DFT results

r2SCAN gives CrB-type ZrAl (Cmcm) an E_f of -0.5 eV atom⁻¹. Experimentally, it has a formation enthalpy of -106 kJ/mol (Knudsen effusion).
r2SCAN+rVV10 predicts that YFeRhSi2 (I-4m2) has a mass per unit volume of 6.54 g/cc, an energy relative to the most stable decomposition products of 36 meV per atom, an E_coh of 5.80 eV atom⁻¹ and a Fermi-level density of states of 0.39 per eV per atom.
r2SCAN+rVV10 gives Cs2CaMgCl6 (Fm-3m) a calculated E_gap of 6.2 eV.
r2SCAN+rVV10 predicts that the Zr11Te8 (001) surface (C2/m) has a surface energy of 0.5 J/m2.
r2SCAN+rVV10 gives alpha-arsenic telluride (C2/m) a cell volume per atom of 29 Å³ per atom. Measurements on it find a volume of 28.47 Å³/atom (diffraction).
PBE gives PtBe2 (Fd-3m) a cell volume per atom of 10 Å³ per atom.
r2SCAN+D4 gives HfNF (R-3m) a magnetic moment of 0.0 μB per atom.
PBE gives ThMn2Si2 (I4/mmm) a maximum local magnetic moment of 1.75 Bohr magnetons, a spontaneous magnetization of 0.00 T, an absolute spin polarisation at the Fermi level of 0.0 % and an energy by which FM order is favored over the best competing order of -22 meV per magnetic atom. When it is measured, the ordered moment is 1.75 μB (tetragonal, for Mn).
HSE06+D3 predicts that lithium chloride (LiCl) (Fm-3m) has a calculated E_g (direct) of 8.23 eV and a mass per unit volume of 2.26 g/cc. As measured, it has a band gap of 9.5 eV (approximate, exciton absorption not clearly separated, optical absorption) and a density of 2.07 g/cm³ (cubic, 298 K).
r2SCAN+rVV10 gives trigonal lithium niobate a magnetic moment of 0.0 μB per atom.
r2SCAN predicts that C15 SmRh2 has an E_f of -0.7 eV atom⁻¹. Experiment gives it a formation enthalpy of -196.5 kJ/mol (direct synthesis calorimetry at 1273 K).
r2SCAN+rVV10 predicts that geversite (platinum diantimonide) has a magnetic moment of 0.0 μB per atom.
VASP (PBEsol) predicts that Cd-doped GaSe (10^17.4 cm⁻³) grown at 750 °C with an anion share of 1 has a log10 of the free hole concentration p in cm⁻³ of 17.29, a compensating charge density (log10 of the value in cm⁻³) of 16, a log10 of the solubility limit in cm⁻³ of 17.95 and a μ − μ_sat of -0.120 eV.
r2SCAN+rVV10 predicts that NaPd3H (Pm-3m) has a mass per unit volume of 8.84 g/cc, an E_coh of 3.48 eV atom⁻¹ and a Fermi-level density of states of 0.65 per eV per atom.
HSE06, with the vacuum from r2SCAN+rVV10 predicts that the (100) facet of zirconium nitride fluoride (ZrNF) (P2_1/c) has an E_vac − E_VBM (HSE06) of 6.28 eV and an E_vac − E_C (HSE06) of 2.99 eV.
r2SCAN with independent particles and HSE06's gap predicts that CuGaCl4 (P-42c) (gap: HSE06, wavelength: 193, thickness: 500) has a polarization-dependent absorption edge shift of 0.01 eV, an abs. coeff. (193 nm) of 10.43 per μm, a maximum theoretical power conversion efficiency (PCE) of a solar absorber layer 500 nm thick of 0.0 %, an ion-clamped dielectric constant within the independent-particle approximation (IPA) of 1.96 and an Abbe's number of 35.9.